Calculated properties

Compound; Space group; Case; Method; Remark; ω_max(Γ) [cm-1]; experiment
Y₂H₂SeS₃; Pm, monoclinic; -1.5% uniaxial strain along [010]; HSE06+D3(BJ); without LO-TO splitting; 2661; -
Mn₄Pd₃Pt; P4/mmm, tetragonal; -; PET-OMat-S (machine-learned potential); "not the ground state; without LO-TO splitting"; 226; -
CdI2-type nickel dioxide; -; -0.8% uniaxial strain along [1-100]; r2SCAN+D3(BJ); without LO-TO splitting; 686; -
Ta₂Au₃; P4/nmm, tetragonal; -; MACE-MPA-0 (machine-learned potential); without LO-TO splitting; 142; -
Zr₂GaSb₃; P-4m2, tetragonal; -; HSE; without LO-TO splitting; 205; -
ZrS2; R-3m; -0.5% biaxial strain in the (0001) plane; rVV10; without LO-TO splitting; 335; unstrained ZrS2 (P-3m1): highest zone-centre phonon = 335 cm⁻¹ (Raman at room temperature)
Cd₃Zn₂Se₂Te₃; Imm2, orthorhombic; +1% biaxial strain in the (010) plane; PET-OMat-S (machine-learned potential); without LO-TO splitting; 186; -
Cs2Li4PSb; Pmm2; -; MACE-MPA-0 (machine-learned potential); without LO-TO splitting; 415; -
Ti₄Co₇Ni; P2/m, monoclinic; at 10 GPa; r²SCAN; without LO-TO splitting; 422; -
Ir₂SbAsSe₂; P2₁, monoclinic; -1.5% uniaxial strain along [001]; GGA-PBEsol; without LO-TO splitting; 266; -
HfPd₂Sn; Fm-3m, cubic; on the lattice of LiPd2Sn; HISS+SOC; without LO-TO splitting; 194; -
VPdGa₂; P4/mmm, tetragonal; -; HSE; without LO-TO splitting; 272; -